Computed values

BiGaSe₂Te (R3m) by r²SCAN+D3(BJ) → D_calc 6.853 g/cm³, mean nearest-neighbour distance 2.784 Å, cell parameter a 4.033 Å, lattice constant c 29.12 Å, mean distance d_avg of the 6 nearest atoms from the Bi site 2.941 Å
Lu₂O₆TiY (R32) by PBE → magnetic moment per atom 0.10 μ_B/atom
Al₈Cu₃Ru (C222) by LDA → D(E) averaged from about 0.4 eV below to about 0.4 eV above E_F 0.399 states/eV per atom
NiPdSi₂ (Pmn2₁), (100) plane strained biaxially by +0.5% by PBE → cell parameter a 3.390 Å, unit-cell edge length b 5.467 Å, lattice constant c 5.955 Å, D_calc 6.659 g/cm³, mean nearest-neighbour distance 2.361 Å, shortest center-to-vertex distance in the Si coordination polyhedron 2.361 Å
TiN (titanium mononitride) by r²SCAN+rVV10 → D(E) averaged from about 0.2 eV below to about 0.2 eV above E_F 0.405 states/eV per atom, avg. Fermi velocity v_F 7.366 10⁵ m/s
tetragonal lithium indium oxide, (001) plane strained biaxially by +3.6% by LDA → ⟨ε_∞⟩ 4.619, long-wavelength index of refraction (isotropic average) 2.149, birefringence Δn (n_e − n_o) -0.046
Al₂N₃Y (P3̄m1) by PBE → calculated smallest valence-to-conduction band gap at the same k-point 1.472 eV
SiGe3O8 (Immm), -3% biaxial strain in the (001) plane, other dimensions held by GLLB-SC → calculated bandgap 4.91 eV
CdSnO₃ (cadmium metastannate) (C2/m), (001) plane strained biaxially by -1% by HSE06@PBE → calculated bandgap 2.08 eV; vs experiment: unstrained CdSnO3 (Pnma): band gap = 3.0 eV (powder)
ordered Ga₀.₅Al₀.₅P₀.₅As₀.₅ (Pmm2), uniaxial ε_[010] = -2.4%, ε_⊥ = 0 by PBEsol → min. optical phonon freq. at Γ (imag. as negative) 90.72 1/cm
GeSi5 (C2/m), -3% uniaxial strain along [010] by LDA → volume 19.7 Å³ per atom
TiTe₂ (titanium ditelluride), sheet, in-plane strain: +3.6%, biaxial by LDA → D(E) averaged from about 0.2 eV below to about 0.2 eV above E_F 0.454 states/eV per atom, energy difference ΔE with respect to the unstrained lattice 16.02 meV per atom, average in-plane stress (tensile positive) 2.018 N/m